| crystal | space group | system | method | remark | result | measured |
|---|---|---|---|---|---|---|
| In2GaAlAs4 | Pmm2 | -1.6% biaxial strain in the (100) plane | DFT-HSE06 | - | theoretical band-gap energy 1.16 eV | - |
| ordered Hf0.5Zr0.25Ti0.25O2 | Cmmm, no. 65 | - | DFT-PBEsol | - | hole effective mass (harmonic mean over directions) 2.089 mₑ | - |
| InAu7O4 | C2/m, no. 12 | - | MACE-MPA-0 (machine-learned potential) | doubtful: it relaxed to a cell whose proportions differ from the given one's by over 8%; without LO-TO splitting | top zone-centre optical mode 499 cm⁻¹ | - |
| Sn2GeSi3N8 | Pm | -3% biaxial strain in the (010) plane | PET-OMat-S (machine-learned potential) | - | volume 12.2 Å³ per atom | - |
| gallium phosphide | - | - | revPBE | - | volume 21.7 Å³ per atom | volume = 20.24 Å³/atom (diffraction) |
| ordered AgTa0.5Nb0.5O3 | R3, no. 146 | +1.6% biaxial strain in the (11-20) plane | DFT-r2SCAN | - | theoretical direct band gap 2.365 eV | - |
| CaHg2As2 | I4/mmm, no. 139 | - | DFT (LDA) | doubtful: it includes the strain energy of another functional's geometry | E_form -0.32 eV per atom | - |
| Fe5CoPtNi | P4/mmm, no. 123 | +0.8% uniaxial strain along [010] | DFT-PBEsol | - | density of electronic states g(E) within roughly 0.2 eV on either side of the Fermi level 1.012 states/eV per atom; electron spin polarization in an energy window around E_F -40.94 %; maximum local spin moment 2.594 μB; E(ε) − E(0) 0.126 meV per atom; uniaxial tensile stress (negative in compression) 0.418 GPa | - |